DFT results

trigonal Ba3 S3 Sb1 Sc1 Te1 (P-3) / r²SCAN+rVV10 / magnetization M 0.00 μB per atom
tetragonal Cd5 Li6 Sb4 Sn1 (I-4), (210) surface plane / r²SCAN+rVV10 / surface energy γ 0.58 J/m2
K2Zn2As2Br (I4/mmm), (105) surface / DFT-r2SCAN / surface energy γ 0.35 J/m2
CuV2O6 (P-1) / r²SCANh (remark: the magnetic order is undecided) / maximum local moment m_max 0.72 Bohr magnetons / Js 0.11 T / lowest energy among non-FM spin configurations, referenced to FM 0.0 meV per magnetic atom; vs observed: ordered moment = 0.7 μB (triclinic, for Cu, 0 K, powder neutron diffraction with NMR extrapolation)